Computed values

Task: estimate the a learned potential, at 300 K with vibrations, on a structure that the potential relaxed and DFT didn't result for Ca1 P5 Zr4 [I4/m, no. 87].
Answer: vibrationally corrected equilibrium volume at 300 K (machine learning interatomic potential) 19.04 Å3/atom

Q: What does r2SCAN+rVV10, from the optical spectrum give for B4 Cl2 Nb1 Ti2 [P-3m1, no. 164]?
A: The intraband plasma frequency is 3.42 eV.

Q: What does HSE06 give for O4 Sn1 W1 [Cc, no. 9]?
A: The calculated min. direct gap is 2.00 eV, the ρ is 7.28 g/cc and the decomposition energy (negative if stable) is 14 meV/atom.
Experiment gives O4 Sn1 W1 (β, cubic, P213) a band gap of 2.6 eV.

Task: estimate the r2SCAN+rVV10 result for C2 Ir1 Y2 [I4/mmm, no. 139].
Answer: mean atomic volume 16.3 Å3/atom

Q: What does HSE06 give for As4 K2 Si1 Zn3 [C222, no. 21]?
A: The calculated min. direct gap is 0.97 eV.

Task: estimate the a learned potential, quasi-harmonic to first order, on a structure that the potential relaxed and DFT didn't result for Au4 Cd2 Sr1 [I4/mmm, no. 139].
Answer: MLIP-predicted CLTE at T = 300 K, averaged over the three axes 18.2 ×10⁻⁶ K⁻¹, thermodynamic Grüneisen parameter at 300 K computed with a machine-learned interatomic potential 2.59, thermal pressure coefficient at 300 K from a machine-learning potential 5.18 MPa/K, linear thermal expansion coefficient along the a axis at 300 K from a machine-learning potential 15.8 ×10⁻⁶ K⁻¹, linear thermal expansion coefficient along the b axis at 300 K from a machine-learned potential 15.8 ×10⁻⁶ K⁻¹ and αc (300 K, MLIP) 22.8 ×10⁻⁶ K⁻¹

Q: What does r2SCAN, for the best-conducting or the mean polarisation give for C1 Te1 Th3 [Cmcm, no. 63]?
A: The lowest plasmon energy for the most conductive or the average polarisation is 14.76 eV.

Q: What does optB86b-vdW give for Ba4 I3 Sb4 [I4/mmm, no. 139]?
A: The magnetic moment per atom is 0.00 μ_B/atom.

Q: What does r2SCAN, with a core hole give for SO3 [P21/c]?
A: The average O 1s binding energy (core-hole method) is 529.97 eV and the range of O 1s core-level binding energies across sites is 1.39 eV.

Task: estimate the rev-vdW-DF2 result for H2 Li3 [P63/mmc, no. 194].
Answer: ρ 0.75 g/cc, decomposition energy (negative if stable) 60 meV/atom and density of states at the Fermi level 0.15 per eV per atom

Task: estimate the HSE06 result for Ba1 N1 Nb1 O2 [P4mm, no. 99].
Answer: calculated band gap Eg 2.55 eV
When Ba1 N1 Nb1 O2 (perovskite, Pm-3m) is measured, the band gap is 1.7 eV.

Q: What does perturbation theory for the Raman spectrum (r2SCAN, on rev-vdW-DF2's modes) give for beta-PtO2 [Pnnm]?
A: The differential Raman cross-section per unit volume of the most intense peak above 50 cm⁻¹ is 14295.2 10⁻⁹ per cm and steradian, the Raman efficiency summed over all non-longitudinal modes above 50 cm⁻¹ is 22433.8 10⁻⁹ per cm and steradian and the area of the strongest Raman peak normalized to the total area above 50 cm⁻¹ (LO phonons omitted) is 64 %.

Q: What does r2SCAN give for As1 Nb1 [P-6m2, no. 187]?
A: The calculated band gap Eg is 0.00 eV.
As measured, As1 Nb1 (I41md) has a band gap of 0 eV (a metal, no gap).

Q: What does r2SCAN, for the best-conducting or the mean polarisation give for Ca1 Cd1 Li1 [Cmcm, no. 63]?
A: The lowest plasmon energy for the most conductive or the average polarisation is 8.64 eV.

Q: What does PBEsol give for WC-type NbN?
A: The electrical resistivity of a square nanowire 8 nm wide at 300 K is 79.7 micro-ohm cm.

Task: estimate the GW (G0W0 from r2SCAN) result for HoScO3 [Pnma] (remark: 4f levels left out).
Answer: calculated band gap Eg 7.19 eV
In experiments on HoScO3 (Pnma), the band gap is 5.95 eV (film, ellipsometry).

Task: estimate the r2SCAN result for Hg3 I2 Te2 [C2, no. 5].
Answer: mean atomic volume 37.6 Å3/atom
When Hg3 I2 Te2 (C2/c) is measured, the volume is 34.77 Å³/atom (diffraction).

Q: What does HSE06 give for wurtzite GaN [P63mc, no. 186]?
A: The calculated band gap Eg is 3.20 eV.
In experiments on GaN (P63mc), the band gap is 3.4 eV (bulk).

Task: estimate the r2SCAN+rVV10 result for K2 Ni1 Te4 [I4/m, no. 87].
Answer: magnetic moment per atom 0.00 μ_B/atom

Q: What does r2SCAN+rVV10 give for As4 Si1 Sr4 [I-42m, no. 121]?
A: The magnetic moment per atom is 0.00 μ_B/atom.

Q: What does r2SCAN+rVV10 give for Tl4OCl2 [I-42m]?
A: The mean atomic volume is 29.7 Å3/atom.

Q: What does r2SCAN give for Br1 F1 Y1 [P4/nmm, no. 129]?
A: The width of the transparency window above the lowest plasmon is 2.78 eV, the width of the spectral range with hyperbolic behavior is 0.00 eV, the C* is 19, the color coordinate L* is 67, the redness (a*) is 2 and the CIE b* is 19.

Q: What does r2SCAN give for Ir1 La1 Sn1 [P-62m, no. 189]?
A: The magnetic moment per atom is 0.00 μ_B/atom.

Task: estimate the HSE06 result for CaAu2Cl4 [I4/mcm].
Answer: magnetic moment per atom 0.00 μ_B/atom

Q: What does r2SCAN give for As2 F18 Na3 Sb1 [P312, no. 149]?
A: The ρ is 3.44 g/cc, the decomposition energy (negative if stable) is 3 meV/atom and the cohesive energy (E_coh) is 3.77 eV per atom.

Task: estimate the r2SCAN+D4 result for WS4 [C2].
Answer: ρ 4.95 g/cc and decomposition energy (negative if stable) 40 meV/atom

Q: What does r2SCAN give for Al3 B4 Na3 O12 [I-43d, no. 220]?
A: The ρ is 2.07 g/cc, the decomposition energy (negative if stable) is 32 meV/atom and the cohesive energy (E_coh) is 6.06 eV per atom.

Q: What does HSE06 give for N2 Se1 Th2 [P-3m1, no. 164]?
A: The calculated band gap Eg is 2.34 eV.

Task: estimate the PBEsol, Reuss's bound at 300 K result for YbAg3 [Pmmn].
Answer: PBEsol Reuss bulk modulus KR at 300 K 67.8 GPa

Task: estimate the r2SCAN result for Ge1 In1 N3 Zn1 [P21, no. 4].
Answer: heat of formation -0.21 eV per atom

Q: What does vdW-DF3-opt2 give for scheelite-type CaZnF4?
A: The ρ is 3.92 g/cc and the decomposition energy (negative if stable) is 6 meV/atom.

Q: What does r2SCAN+rVV10 give for Ba2 Cl2 N2 Zr1 [I4/mmm, no. 139]?
A: The heat of formation is -2.06 eV per atom.